First-principles data

According to r²SCAN, ScBi3O4Se2 (space group Amm2, no. 38) has an electron effective mass of 0.52 m₀.

At the rVV10 level, the Bi(Se) defect in pyrite-type PdSe2 (12.5% Bi) shows a density of states within about 0.4 eV of the Fermi energy of 0.565 states/eV per atom.

At the PBE+D3(BJ) level, an ultrathin sheet of hafnium titanium sulfide (Hf2TiS6) (space group C2/m, no. 12) (2 layers) shows an electron affinity (EA) of 5.6 eV.

At the PW91 level, the (10-10) surface of indium aluminum nitride (In5AlN6) (space group P31m, no. 157) (5.2 Å film) shows a computed direct band gap of 0.319 eV.

At the PBE level, the neutral V(H) defect in HAlSe2 (space group Pnma, no. 62) (32-atom cell, from the pure elements) (remark: doubtful: it includes the strain energy of another functional's geometry) shows a defect formation energy of 0.8 eV.

At the r²SCAN level, the neutral O(i) defect in α-LiSiNO (32-atom cell, from the pure elements) (remark: doubtful: it includes the strain energy of another functional's geometry) shows a defect formation energy of 1.3 eV.

At the PBE+D3(BJ) level, an ultrathin sheet of ruthenium palladium aluminum iodide (RuPd4AlI2) (space group I4/mmm, no. 139) (2 layers) shows a workfunction of 4.7 eV.

According to AM05, the neutral Cl(As) defect in Ca3AsCl3 (space group Pm-3m, no. 221) (28-atom cell, from the pure elements) (remark: doubtful: it includes the strain energy of another functional's geometry) has a defect formation energy of 1.1 eV.

According to WC, the (100) surface of CuSeS (space group Pca21, no. 29) (12.0 Å film) has a density of states within about 0.2 eV of the Fermi energy of 0.556 states/eV per atom.

At the PBE level, the (100) surface of CoNiGeSi (space group P21, no. 4) (13.5 Å film) shows a computed E_gap of 0.0 eV.

At the PBEsol level, NbCoPb (space group F-43m) shows an incompressibility of 160 GPa.

At the LAK level, the P(Se) defect (site 2 of 3) in SnSSe (space group P3m1, no. 156) (1 in 12) (remark: doubtful: the moment doesn't fit the electron count, so bands are partly filled on this k-mesh) shows a total magnetic moment per cell of 0.778 μB and a largest atomic spin magnetic moment of 0.147 μB.

At the LDA level, the (11-20) surface of FePd intermetallic (space group R-3m, no. 166) (8.1 Å film) shows a workfunction of 4.5 eV.

At the PBE level, MoAl12 intermetallic (space group Im-3, no. 204) shows a mean atomic volume of 17 A^3/atom.

At the SevenNet-0 (machine-learned potential) level, the (101) surface of lanthanum manganese silicide (LaMn2Si2) (space group I4/mmm, no. 139) (7.5 Å film) shows a surface energy per unit area of 1.3 J m-2.

According to PBEsol+D3, the neutral O(i) defect in tetragonal LiBO2 (32-atom cell, from the pure elements) (remark: doubtful: it includes the strain energy of another functional's geometry) has a defect formation energy of 2.6 eV.

At the LDA level, the In(Ge) defect (site 2 of 2) in ScGe2SbTe5 (space group P3m1, no. 156) (1 in 8) (remark: doubtful: it includes the strain energy of another functional's geometry) shows an energy of substitution of -0.2 eV.

At the PBEsol level, ordered Sn0.5Ge0.5 (space group P3m1, no. 156) shows a cell parameter a of 4.312 angstrom and a cell parameter along the c axis of 10.69 angstrom.

According to LDA+SOC, alpha-GeTe (space group R3m) (remark: doubtful: it includes the strain energy of another functional's geometry) has a formation energy of -0.1 eV/atom. Measurements on GeTe (R3m) find a formation enthalpy of -7.8 kcal/mol (298 K).

At the PBE level, the Y(Hf) defect in Hf3GeO8 (space group P-43m, no. 215) (1 in 6) (remark: doubtful) shows a total magnetic moment per cell of 1 μB.

At the PBEsol level, the (110) surface of tantalum telluride (TaTe4) (space group P4/mcc, no. 124) (18.4 Å film) shows a surface energy per unit area of 0.3 J m-2.

At the MS2 level, a neutral N interstitial in GaAlN2 (space group C222) (under -1.5% of biaxial strain in the (110) plane ({100} on the underlying cubic axes), 32-atom cell, from the pure elements) (remark: doubtful: it includes the strain energy of another functional's geometry) shows a defect formation energy of 5.5 eV.

At the HSE03 level, the (11-20) surface of SnGeSeTe (space group R3m, no. 160) (6.3 Å film) shows a computed E_gap of 0.6 eV.

According to PBEsol, Si4GeC3 (space group P-43m, no. 215) (remark: doubtful) has a density of states within about 0.4 eV of the Fermi energy of 0.121 states/eV per atom.

According to LDA, strontium manganese phosphide (SrMn2P2) (space group P-3m1, no. 164) (remark: doubtful: it includes the strain energy of another functional's geometry) has a formation energy of -0.6 eV/atom.

At the PBE level, the (0001) surface of ilmenite CdSnO3 (space group R-3, no. 148) (10.0 Å film) shows a valence band maximum below the vacuum level of 6.3 eV.

At the PET-OMat-S (machine-learned potential) level, the neutral V(Zn) defect (site 5 of 5) in zinc sulfide (ZnS) (space group Cm, no. 8) (30-atom cell, Zn-rich) shows a defect formation energy of 3.9 eV.

According to PBE, the (0001) surface of rhombohedral V2O3 (4.8 Å film) has a computed E_gap of 0.0 eV. When bulk V2O3 (monoclinic, antiferromagnetic insulator, C2/c) is measured, the band gap is 0.75 eV (single crystal, optical conductivity).

According to HSE06@PBE, an ultrathin sheet of BiSbSeTe2 (space group R3m, no. 160) (3 layers) (remark: doubtful) has a valence band maximum below the vacuum level of 5.0 eV.

According to HSEsol, a sheet of BiVP2Br2 (space group Pm) (1 layer) has a magnetic moment of 0.1 μ_B/atom.

At the r²SCAN level, an ultrathin sheet of tin hafnium oxide (SnHfO3) (space group R-3, no. 148) (2 layers) shows a valence band maximum below the vacuum level of 5.3 eV.

At the HSE06 level, ordered Hf0.5Ti0.5O2 (space group P4/nbm, no. 125) shows a computed E_gap of 4.7 eV. Measurements on Hf0.5Ti0.5O2 (orthorhombic, Pbcn) find an optical gap of 3.42 eV (film, annealed, indirect allowed transition, XPS Hf:Ti 0.38:0.62, optical absorption).